With PBEsol, we obtain for RhCo [R-3m, No. 166] a density of states within about 0.2 eV of the Fermi energy of 1.516 states/eV per atom, a mean carrier speed at the Fermi energy of 3.552 10⁵ m/s, a degree of spin polarisation around EF of -18.81 % and a largest local spin magnetic moment μ_spin of 1.778 Bohr magnetons. Calculations on ReSTe [R3m, No. 160] with r²SCAN+D3(BJ) yield a density of states within about 0.2 eV of the Fermi energy of 0.786 states/eV per atom and a mean carrier speed at the Fermi energy of 2.907 10⁵ m/s. With PBE, we obtain for CuAlO2 (copper(I) aluminate) [I-42d, No. 122] (+2.4% (001) biaxial strain) (remark: doubtful) a density of states within about 0.2 eV of the Fermi energy of 0.072 states/eV per atom. Calculations on MgGeSe2 [P-6m2, No. 187] with LDA yield a density of states within about 0.2 eV of the Fermi energy of 0.385 states/eV per atom. Calculations on VSi [Fm-3m, No. 225] with LDA yield a density of states within about 0.2 eV of the Fermi energy of 0.921 states/eV per atom, a mean carrier speed at the Fermi energy of 3.731 10⁵ m/s, a C11 of 358.4 GPa, a C12 of 55.22 GPa and a C44 of -1.29 GPa. With PBE, we obtain for ordered PdGe0.25Si0.75 [R3, No. 146] (keeping the Co4GeSi3 lattice) a density of states within about 0.2 eV of the Fermi energy of 0.269 states/eV per atom. Calculations on NbRuCo2 [P4/mmm] with LDA yield a density of states within about 0.2 eV of the Fermi energy of 1.010 states/eV per atom and a mean carrier speed at the Fermi energy of 3.348 10⁵ m/s. With PBE, we obtain for Fe6CoPt [P4/mmm, No. 123] (uniaxially strained by -3% along [110]) a density of states within about 0.2 eV of the Fermi energy of 0.629 states/eV per atom, a degree of spin polarisation around EF of -46.13 %, a largest local spin magnetic moment μ_spin of 2.737 Bohr magnetons, a strain energy Es of 5.183 meV/atom and a uniaxial tensile stress (negative in compression) of -4.507 GPa. Calculations on CdSb [P4/mmm] with rVV10 yield a density of states within about 0.2 eV of the Fermi energy of 0.468 states/eV per atom. With PBEsol, we obtain for CsCl-type CuZr a density of states within about 0.2 eV of the Fermi energy of 1.351 states/eV per atom, a mean carrier speed at the Fermi energy of 3.065 10⁵ m/s and a largest local spin magnetic moment μ_spin of 0.000 Bohr magnetons. With r2SCAN, we obtain for PtPdGeSi [Pmc2_1, No. 26] (uniaxially strained by +0.8% along [001]) a density of states within about 0.2 eV of the Fermi energy of 0.233 states/eV per atom, a strain energy Es of 0.544 meV/atom and a uniaxial tensile stress (negative in compression) of 1.398 GPa. With PBEsol, we obtain for La2Co3 [Cmce, No. 64] a density of states within about 0.2 eV of the Fermi energy of 0.902 states/eV per atom, a degree of spin polarisation around EF of -28.30 % and a largest local spin magnetic moment μ_spin of 0.780 Bohr magnetons. In experiments on La2Co3 (Cmce), the ordered moment is 0.35 μB (powder, for Co, neutron diffraction).